Computed values

crystal  space group  system  functional  result  lab value
TaVSi (tantalum vanadium silicide)  P4/nmm  (111) slab  r2SCAN  surface energy 2.36 J/m²  -
FeAuC₃N₃  Cm  -  r2SCAN  largest atomic moment 1.70 μB; magnetisation 0.15 T; lead of parallel spins over the best other order 4 meV per magnetic atom  -
K₂HgO₂ (potassium mercury oxide)  I4/mmm  -  r2SCAN+rVV10  volume 20.6 Å³ per atom  volume = 21.42 Å³/atom (diffraction)
LiFe₂CuAs₂ (lithium iron copper arsenide)  P4/nmm  -  r2SCAN  volume 14.3 Å³ per atom  -
GdOs4GeSi  Cmmm  -  r2SCAN  largest atomic moment 7.05 μB; magnetisation 0.00 T; size of the spin polarisation at Fermi level 2 %  -
LiHgO (lithium mercury oxide)  R-3m  -  HSE06  calculated band gap 1.67 eV  -
NbRh2Zn  Pmmn  no spin  r2SCAN  volume 14.6 Å³ per atom  -
MgVO₃ (magnesium vanadium oxide)  C2/m  -  the learned potential PET-OMATPES, at its own relaxed structure and not DFT's  volume in a learned potential, at its own relaxed structure 13.94 Å³ per atom; formation energy in a learned potential, at its own relaxed structures -2.741 eV per atom; energy above rivals in a learned potential, at its own relaxed structures 31 meV per atom  MgVO3 (Cmmm): volume = 13.88 Å³/atom (diffraction)
AgAu₃I₄ (silver gold iodide)  C2/m  -  HSE06+D3  net magnetic moment 0.00 μB per atom  -
Ba₂CoMnO₆ (barium cobalt manganese oxide)  C2/m  -  r2SCAN+U  density 5.94 g/cm³; energy above competing phases 4 meV/atom  -
FeCr2O4  Fd-3m  -  PBE  formation energy -1.69 eV per atom  formation enthalpy = -342 kcal/mol, or -2.12 eV/atom (spinel, 298 K)
LiCuMnS2  P21/m  -  PBE  largest atomic moment 3.58 μB; magnetisation 0.00 T; lead of parallel spins over the best other order -364 meV per magnetic atom  -
BeCN2  P21/c  -  HSE06  calculated least direct gap 3.08 eV  -
MgRh3  I4/mmm  -  r2SCAN  density 9.77 g/cm³; energy above competing phases 37 meV/atom; cohesive energy 4.74 eV/atom; states at Fermi level 0.71 per eV per atom  -
H₃OCoBr₃  P2₁  -  r2SCAN  formation energy -0.72 eV per atom  -
stannous selenide (SnSe)  Immm  -  r2SCAN  volume 27.5 Å³ per atom  SnSe (Fm-3m): volume = 27.27 Å³/atom (diffraction)
BaY₂MgO₅ (barium yttrium magnesium oxide)  Immm  -  r2SCAN  density 5.63 g/cm³; energy above competing phases 21 meV/atom; cohesive energy 6.34 eV/atom  -
potassium hexafluoroniobate(V) (KNbF₆)  P-31c  -  r2SCAN  net magnetic moment 0.00 μB per atom  -
Cu2ZnTiS4  I-42m  -  HSE06  calculated least direct gap 1.87 eV  -
intermetallic YRhBi  P-62m  -  r2SCAN  density 9.97 g/cm³; energy above competing phases -22 meV/atom; cohesive energy 4.77 eV/atom; states at Fermi level 0.51 per eV per atom  -
metaboric acid (HBO₂)  R3  -  r2SCAN  density 2.46 g/cm³; cohesive energy 5.49 eV/atom  HBO2 (cubic, P-43n): density = 2.487 g/cm³ (single crystal)
InMgLuSrSe₅  Cmc2₁  -  r2SCAN+rVV10  net magnetic moment 0.00 μB per atom  -
Ta₂NiSe₂S₃  Cmc2₁  -  r2SCAN+rVV10  net magnetic moment 0.00 μB per atom  -
fresnoite-type VBa₂Si₂O₈  -  -  r2SCAN+U  bulk modulus 90 GPa  -